DFT results

Mo3S5Se in P3m1 by RPA@r2SCAN → formation energy -0.98 eV per atom
double perovskite GeLa₂MgO₆, -3% biaxial strain in the (0001) plane, other dimensions held by r²SCAN (remark: doubtful) → directionally averaged hole effective mass (harmonic mean) 1.695 m₀
r-BN by BEEF-vdW (remark: doubtful: it relaxed to a cell whose proportions differ from the given one's by over 8%) → cell volume per atom 9.9 Å³/atom [lab value: BN (F-43m): volume = 5.91 Å³/atom (diffraction)]
AsIn₆N₅ in P31m, no. 157, -2.4% uniaxial strain along [11-20] by PBEsol → E(ε) − E(0) 3.908 meV/atom, longitudinal stress in uniaxial tension (+) or compression (−) -2.963 GPa
As₃GaIn₃P in Cm, no. 8 by HSEsol → calculated direct band gap 0.539 eV
C₅N₄ in R3c, no. 161 by mTASK (remark: doubtful) → directionally averaged hole effective mass (harmonic mean) 3.727 m₀
Ga₄GdO₁₂Y₃ in Pm, no. 6 by PBEsol → cell volume per atom 11.0 Å³/atom
CdMoTa₂ in P4/mmm, no. 123 by RPA@r2SCAN → formation energy 0.10 eV per atom
Bi₂Ti₆Zn in P6̄2m, no. 189 by PBEsol+DMFT → largest screened d-shell local moment in the paramagnetic phase 0.223 Bohr magnetons, maximum equal-time d-shell moment 1.713 Bohr magnetons, quasiparticle mass renormalization 1.291
Ca₄CuPdZn₂ in P6̄m2, no. 187 by r2SCAN+D3(BJ) → formation energy -0.27 eV per atom
AgAuNi₂Pb₄ in P2/m, no. 10 by PBEsol (remark: doubtful) → density of states N(E) averaged over approximately EF ± 0.2 eV 0.583 states/eV per atom
CrMnO₆Ti in P312, no. 149, +3.6% shear strain between [0001] and [1-100] by r²SCAN (remark: not the ground state) → net magnetization 0.56 Bohr magnetons per atom
Si₄VW₂Zr in C2/m, no. 12 by PET-OMat-S (machine-learned potential) (remark: without LO-TO splitting) → ω_max(Γ) 443 cm-1
FeSi-type CrGe, -0.75% uniaxial strain along [111] by PBEsol → density of states N(E) averaged over approximately EF ± 0.2 eV 0.978 states/eV per atom, spin polarization ratio near the Fermi energy 27.40 %, largest on-site spin moment 0.736 Bohr magnetons, E(ε) − E(0) 0.593 meV/atom, longitudinal stress in uniaxial tension (+) or compression (−) -1.944 GPa
Fe₃Se₄ in P6₃/m, no. 176, on the lattice of Ti3Se4 by SCAN+rVV10 → density of states N(E) averaged over approximately EF ± 0.4 eV 0.765 states/eV per atom, spin polarization ratio near the Fermi energy -6.20 %, largest on-site spin moment 2.781 Bohr magnetons [lab value: unstrained Fe3Se4 (monoclinic Cr3S4 type, C2/m): ordered moment = 2.27 μB (powder, for Fe, 4.2 K, neutron diffraction)]
RhRuTi₆ in I4/mmm, no. 139, on the lattice of Zr6RuRh by r²SCAN → mean NN distance 2.900 Å, avg. 1NN shell distance (Ti site) 3.158 Å